Computed values

crystal  symmetry  case  theory  remark  result  observed
Ge₃O₈Pb  No. 148  -  MACE-MPA-0 (machine-learned potential)  -  shear modulus (VRH average) 96.03 GPa; aggregate Young's modulus Y (VRH) 245.2 GPa; frequency of the highest optical mode at Γ in the computed cell 677.4 1/cm; Poisson's ratio (Voigt–Reuss–Hill average) 0.277; polycrystalline P-wave velocity 6.394 km/s; speed of sound (shear waves, polycrystal) 3.553 km/s  -
Al₃As₂B₂P₃  No. 160  -0.75% biaxial strain in the (0001) plane  HSEsol  -  lowest optical phonon frequency at Γ (imaginary shown as negative) 66.20 1/cm  -
WC-type NNb  -  -2% uniaxial strain along [11-20]  DFT-LDA  -  DOS within ~0.2 eV of E_F 0.119 states/eV per atom; strain energy E_s 7.705 meV/atom; axial stress under uniaxial loading (tensile positive) -11.54 GPa  -
Na2YCuI5Br  P1  -  HSE06 hybrid DFT  -  E_f -1.41 eV atom⁻¹  -
B3N2As  I-4m2  -2.4% uniaxial strain along [001]  PET-OMAD-S (machine-learned potential)  -  V/N 8.0 Å³/atom  -
MgSnZr₂  No. 123  -  GGA-PBEsol  -  directionally averaged resistivity–mean free path product 10.72 10⁻¹⁶ Ω m²; product of resistivity and electron mean free path in the ab plane 10.34 10⁻¹⁶ Ω m²; bulk resistivity × MFP, c direction 11.56 10⁻¹⁶ Ω m²; Poisson's ratio (Voigt–Reuss–Hill average) 0.283; polycrystalline P-wave velocity 4.948 km/s; speed of sound (shear waves, polycrystal) 2.721 km/s  -
La3YAg4Te8  P1  -  HSE06 hybrid DFT  -  frequency of the highest optical mode at Γ in the computed cell 174.6 1/cm; mixing energy relative to YAgTe₂ and LaAgTe₂ in the P212121 structure 3.386 meV/atom  -
β-HfMo2O8  C2/c  +1% biaxial strain in the (001) plane  HSE06 hybrid DFT  doubtful: the cell may not be fully relaxed; without LO-TO splitting  highest Γ-point phonon frequency 1075 1/cm  -
CuF₂K  No. 166  -  SevenNet-l3i5 (machine-learned potential)  without LO-TO splitting  highest Γ-point phonon frequency 584 1/cm  -
AlNbO4  Pnc2  +1.6% uniaxial strain along [100]  HSE06 hybrid DFT  -  theoretical E_g 4.71 eV  -
rock-salt VC  Fm-3m  -  MS-B86bl  -  V/N 9.0 Å³/atom  volume 9.14 Å³/atom (diffraction)
orthorhombic PW  -  -  r2SCAN meta-GGA  without LO-TO splitting  highest Γ-point phonon frequency 427 1/cm  -
CSi₂SrW₂  No. 123  -  MACE-MPA-0 (machine-learned potential)  -  E_f -0.22 eV atom⁻¹  -
Ca₄Co  No. 221  -  HISS  -  lowest optical phonon frequency at Γ (imaginary shown as negative) 78.24 1/cm  -
B2PAs  P-4m2  at 4 GPa  SOGGA11  -  V/N 12.2 Å³/atom  -
BaBi₂O₃S₃  No. 8  -  DFT-LDA  -  E_f -1.09 eV atom⁻¹  -
MgZnO2  P-4m2  -2% biaxial strain in the (001) plane  vdW-DF-C09  -  strain energy E_s 3.025 meV/atom; mean biaxial stress (tension positive) -1.977 GPa  -
antiperovskite BiMg₃N  -  -  GGA-PBEsol  doubtful  average high-frequency dielectric constant 14.98; orientation-averaged phonon thermal conductivity at room temperature 6.344 W/m·K; isotopically pure lattice thermal conductivity κ_pure at room temperature, averaged over x, y and z 6.469 W/m·K; long-wavelength index of refraction (isotropic average) 3.870  -
CdF₄Rb₂  No. 139  -  HSE06 hybrid DFT  -  theoretical direct band gap 6.922 eV  -
ordered Mg₀.₆Zn₀.₄O  No. 166  -  GGA-PBEsol  -  elastic stiffness constant C13 90.72 GPa; elastic stiffness constant C33 323.8 GPa; elastic stiffness constant C44 75.34 GPa; Poisson's ratio (Voigt–Reuss–Hill average) 0.271; polycrystalline P-wave velocity 7.644 km/s; speed of sound (shear waves, polycrystal) 4.284 km/s  -
LiIrS2  P-3m1  -  HSE06 hybrid DFT  -  theoretical E_g 2.18 eV  -
B₄N₃P  No. 6  -  RPA@r2SCAN  -  E_f -0.61 eV atom⁻¹  -
Ag4Br3Cl  Amm2  -  GGA-PBEsol  -  theoretical E_g 0.94 eV  -
CaMg3Ta2N6  P1  on the lattice of CaMg3As2N6  r2SCAN meta-GGA  -  lowest optical phonon frequency at Γ (imaginary shown as negative) 138.2 1/cm; average high-frequency dielectric constant 5.026; long-wavelength index of refraction (isotropic average) 2.242  -